ScAgGe (P-62m): calculated and measured properties

Lattice constant a. Calculations give 6.813 Å with DFT-PBEsol, 6.741 Å with DFT (LDA) and 6.882 Å with DFT-r2SCAN. Measurements give 6.865 Å (Guinier powder X-ray diffraction).

Lattice constant c. Calculations give 3.958 Å with DFT (LDA), 3.997 Å with DFT-PBEsol and 4.033 Å with DFT-r2SCAN. In the lab it is 4.029 Å (Guinier powder X-ray diffraction).